First-principles data

Q: What does hybrid DFT (HSE06) give for Pd8CdGa3 in #1?
A: The D(E) averaged from about 0.4 eV below to about 0.4 eV above EF is 0.233 states/eV per atom and the energy relative to the composition-weighted average of Pd2Cd and Pd2Ga in their C2/m forms is -0.653 meV atom⁻¹.

Task: estimate the rSCAN result for a neutral Pd-site vacancy in PdBiS in #198 (24-atom cell).
Answer: D(E) averaged from about 0.4 eV below to about 0.4 eV above EF 0.335 states/eV per atom

Task: estimate the r²SCAN+D3(BJ) result for a substitutional Nb impurity at the Ta site in Ta2Pd9Te in #123 (1 in 4).
Answer: D(E) averaged from about 0.4 eV below to about 0.4 eV above EF 0.457 states/eV per atom

Task: estimate the DFT (PBEsol) result for a (101) film of Zr2TiZn3 (about 12 Å thick ({310} on the underlying cubic axes), with Mg for the outermost Zn) (remark: doubtful: the cells may be in different spin or electronic states, so their differences needn't come from the stated change).
Answer: net spin moment 0.11 μB per atom

Q: What does PET-OMat-S (machine-learned potential) give for a neutral Au-site vacancy (site 5 of 5) in Au5In6Sb4 in #1 (30-atom cell, from the pure elements)?
A: The E_f is 0.98 eV.

Q: What does WC give for LaCo2As2 in #139?
A: The D(E) averaged from about 0.2 eV below to about 0.2 eV above EF is 0.546 states/eV per atom, the spin polarization near EF is -2.81 % and the largest atomic spin magnetic moment is 0.790 μB.

Task: estimate the DFT (LDA) result for a substitutional Hg impurity at the Al site in Cu2Sb-type manganese aluminum germanide (1 in 8).
Answer: D(E) averaged from about 0.4 eV below to about 0.4 eV above EF 0.584 states/eV per atom, spin polarization near EF -25.90 %, M_tot per cell 15.88 μB and largest atomic spin magnetic moment 2.060 μB

Q: What does hybrid DFT (HSE06) give for the Al5P3AsSb (11-20) surface in #160 (4.0 Å film)?
A: The γ_surf is 0.62 J/m².

Q: What does hybrid DFT (HSE06) give for CrPtNi6 in #69?
A: The net spin moment is 1.15 μB per atom.

Task: estimate the DFT (r2SCAN) result for the SrYAuSe3 (010) surface in #11 (4.1 Å film).
Answer: ionization potential 5.34 eV

Q: What does HSEsol give for SrAg7Zn5 in #5?
A: The D(E) averaged from about 0.4 eV below to about 0.4 eV above EF is 0.295 states/eV per atom.

Q: What does hybrid DFT (HSE06) give for a substitutional In impurity at the Sn site in SnHg3Se4 in #121 (1 in 4)?
A: The calculated max. energy gap near EF is 0.279 eV and the calculated energy of the lowest unoccupied state relative to the highest occupied state is 0.000 eV.

Task: estimate the DFT (LDA) result for the Ir2O2F3 (001) surface in #15 (10.8 Å film).
Answer: D(E) averaged from about 0.2 eV below to about 0.2 eV above EF 0.611 states/eV per atom

Q: What does hybrid DFT (HSE06) give for a substitutional vanadium impurity at the Mo site in wolframite-type magnesium molybdate (1 in 4) (remark: doubtful: it includes the strain energy of another functional's geometry)?
A: The substitution energy is 1.53 eV.

Q: What does TM give for MgZn2O3 in #164 (remark: doubtful: it includes the strain energy of another functional's geometry)?
A: The E_form is -1.89 eV per atom.

Task: estimate the DFT (PBEsol) result for a neutral Al-on-Ir antisite in Ti2IrNiCu2Al2 in #115 (32-atom cell, from the pure elements).
Answer: E_f 1.69 eV

Task: estimate the DFT (r2SCAN) result for Mo3Sb in #223.
Answer: calculated density 10.29 g/cm³, mean nearest-neighbour distance 2.623 angstrom, cell length a 5.095 angstrom and mean interatomic distance between antimony and its 12 nearest neighbouring atoms 2.848 angstrom

Q: What does EV93 give for a neutral O-site vacancy (site 2 of 2) in Mg2PbMnO6 in #146 (40-atom cell)?
A: The M_tot per cell is 12 μB and the largest atomic spin magnetic moment is 2.785 μB.

Task: estimate the hybrid DFT (HSE06) result for Zn substituting for Cu (site 3 of 3) in Pt6Cu5Al in C2/m (1 in 15).
Answer: D(E) averaged from about 0.4 eV below to about 0.4 eV above EF 0.311 states/eV per atom

Task: estimate the DFT (LDA) result for ZrCoGe in #129.
Answer: D(E) averaged from about 0.2 eV below to about 0.2 eV above EF 0.884 states/eV per atom

Q: What does GW (G0W0 from r²SCAN) give for Cs6TeSO8F2 in #216?
A: The calculated VBM–CBM gap is 5.93 eV.

Task: estimate the WC result for the rubidium hexachlorotellurate (101) surface in #87 (5.9 Å film).
Answer: calculated VBM–CBM gap 2.88 eV
Experimentally, bulk Rb2TeCl6 (Fm-3m) has an optical gap of 2.38 eV (300 K, diffuse reflectance).

Task: estimate the DFT (PBEsol) result for GaAl4PSb4 in #44.
Answer: volume per atom 27.1 Å3/atom

Q: What does hybrid DFT (HSE06) give for a substitutional Br impurity at the S site (5-fold site) in BaLaAgS3 in #63 (1 in 18)?
A: The calculated max. energy gap near EF is 2.550 eV and the calculated energy of the lowest unoccupied state relative to the highest occupied state is 0.000 eV.

Task: estimate the DFT (r2SCAN) result for MgSc3Au2 in #123.
Answer: D(E) averaged from about 0.2 eV below to about 0.2 eV above EF 0.756 states/eV per atom

Task: estimate the DFT (r2SCAN) result for Fe13Ir3 in #123.
Answer: E_form -0.13 eV per atom

Task: estimate the DFT (r2SCAN) result for the L12 VPd3 (111) surface (8.9 Å film).
Answer: γ_surf 1.61 J/m²

Q: What does DFT (PBEsol) give for a (110) slab of MnAu2Zn (about 9 Å thick, with Pd for the outermost Au)?
A: The WF is 4.60 eV.

Task: estimate the DFT (PBEsol) result for a substitutional Ge impurity at the O site in 2H-ScCuO2 (1 in 16).
Answer: substitution energy 6.76 eV

Q: What does HISS give for the (010) surface of YIrGe in Pnma (4.3 Å film) (remark: doubtful: it includes the strain energy of another functional's geometry)?
A: The γ_surf is 1.63 J/m².

Task: estimate the hybrid DFT (HSE06) result for a neutral Ti-on-Zn antisite (next to 4 Ni and 8 Zn) in Ti2NiZn5 in #139 (32-atom cell).
Answer: D(E) averaged from about 0.4 eV below to about 0.4 eV above EF 0.471 states/eV per atom

Task: estimate the DFT (r2SCAN) result for a substitutional Sn impurity at the B site in AlBAs2 in #115 (1 in 8).
Answer: cell length a 3.757 angstrom, lattice parameter c 10.71 angstrom, ⟨dNN⟩ (dopant site, 4-fold coordination) 2.559 angstrom and volumetric strain based on volume per atom 4.704 %